## AuSn2Sb (space group C2/m, monoclinic)
PBEsol results
average volume per atom: 25 Å^3/atom

## PdTa2S4Se2 (space group C2/m, monoclinic)
rVV10 results
remark: without LO-TO splitting
highest phonon wavenumber at q = 0 (without LO–TO splitting): 353 1/cm

## Ti3VC2N2 (space group P4mm)
HSE06 results
calculated E_g: 0.0 eV

## BaTaNbO6 (space group Cm)
MACE-MPA-0 (machine-learned potential) results
isotropic shear modulus μ (Hill approximation): 39.38 GPa
Hill Young's modulus E_H: 101.7 GPa
highest phonon frequency at q = 0 for the cell used in the calculation: 793.6 1/cm
alloy formation enthalpy from the C2/m parent compounds BaTa2O6 and BaNb2O6: 1.839 meV atom⁻¹
ν_VRH: 0.291
polycrystalline longitudinal sound velocity: 4.820 km s⁻¹

## platinic oxide (space group P63mc, hexagonal), -2% biaxial strain parallel to (0001)
evGW@r2SCAN results
calculated E_g: 3.5 eV
experimental value: PtO2 (P-3m1): band gap 1.8 eV (nanostructure, quoted from Jin et al.)

## VPtGa (space group P63/mmc, hexagonal)
PBEsol results
remark: not the ground state; doubtful
electronic DOS in a window of about ±0.2 eV centered on the Fermi energy: 1.051 states/eV per atom

## AgGaS2 (space group Cc)
PET-OMAD-S (machine-learned potential) results
average volume per atom: 21 Å^3/atom
experimental value: AgGaS2 (I-42d): volume 21.30 Å³/atom (diffraction)

## FeAlGe (space group P4/nmm, tetragonal)
LDA results
stiffness matrix element C33: 301.0 GPa
stiffness matrix element C44: 67.17 GPa
ν_VRH: 0.263
polycrystalline longitudinal sound velocity: 6.402 km s⁻¹
speed of sound (shear waves, polycrystal): 3.630 km s⁻¹
Θ_D (elastic): 504.3 K

## MgAl2TiO6 (space group R3, rhombohedral), -2.4% uniaxial strain parallel to [0001]
PBEsol results
frequency of the lowest Γ-point optical mode (negative values denote imaginary frequencies): 250.1 1/cm

## NbAl2 (space group P2/m, monoclinic)
PBEsol results
average volume per atom: 16 Å^3/atom

## LiNbO3-type ZnSnO3 (space group R3c), +0.75% uniaxial strain along [0001]
SevenNet-l3i5 (machine-learned potential) results
strain energy E_s: 0.356 meV atom⁻¹
σ_uniaxial (tensile > 0): 1.298 GPa

## Mg2RuAl (space group P63/mmc, hexagonal)
vdW-DF-cx results
electronic DOS in a window of about ±0.2 eV centered on the Fermi energy: 0.471 states/eV per atom

## Sr4PbSe5 (space group I4/m, tetragonal)
LDA results
calculated minimum direct band gap: 2.088 eV

## MnSnS4 (space group P2/m, monoclinic), shear strain of +4.5% between the [010] and [001] directions
MS-PBEl results
electronic DOS in a window of about ±0.2 eV centered on the Fermi energy: 0.052 states/eV per atom
spin polarisation in the vicinity of the Fermi level: 24.27 %
maximum spin magnetic moment on a single atom: 3.092 μB

## Ca2TeH2 (space group I4/mmm, tetragonal)
PBEsol results
bulk modulus B_0: 46 GPa

## LiBaAlBi2 (space group I-4m2, tetragonal)
r²SCAN results
remark: doubtful: the gap is so narrow that the bands may be inverted
hole conductivity effective mass (directional harmonic mean): 0.057 mₑ

## SrMoF6 (space group P312, trigonal)
PET-OMat-S (machine-learned potential) results
frequency of the lowest Γ-point optical mode (negative values denote imaginary frequencies): 57.86 1/cm

## SrAl2TiO6 (space group R-3)
rigid-ion Morse (force field) results
stiffness matrix element C44: 27.26 GPa
ν_VRH: 0.292
polycrystalline longitudinal sound velocity: 6.774 km s⁻¹
speed of sound (shear waves, polycrystal): 3.674 km s⁻¹
Θ_D (elastic): 522.4 K

## PbSi3C3Sn (space group Pm)
r²SCAN results
ρ: 5.772 g/cm3
mean nearest-neighbour (NN) spacing: 1.987 Å
cell length a: 6.178 Å
cell parameter along the b axis: 3.217 Å

## MnP-type PtGe (space group Pnma), -3% biaxial strain in the (001) plane
r2SCAN+D3(BJ)-ATM results
electronic DOS in a window of about ±0.2 eV centered on the Fermi energy: 0.276 states/eV per atom
strain energy E_s: 23.70 meV atom⁻¹
average in-plane stress (tensile positive): -7.647 GPa

## NiAl4 (space group R-3m, rhombohedral)
HSE06 results
frequency of the lowest Γ-point optical mode (negative values denote imaginary frequencies): 99.39 1/cm

## HfTaTiSi6 (space group P2, monoclinic)
PBEsol results
bulk modulus B_0: 166 GPa

## SrBi2O4 (space group R-3m), +4.5% uniaxial strain along [11-20], other dimensions held
GW (G₀W₀@HSE06) results
calculated E_g: 3.5 eV

## Hf2InN (space group R-3m)
r²SCAN results
cell length a: 3.225 Å
lattice constant c: 22.33 Å
ρ: 12.03 g/cm3
mean nearest-neighbour (NN) spacing: 2.456 Å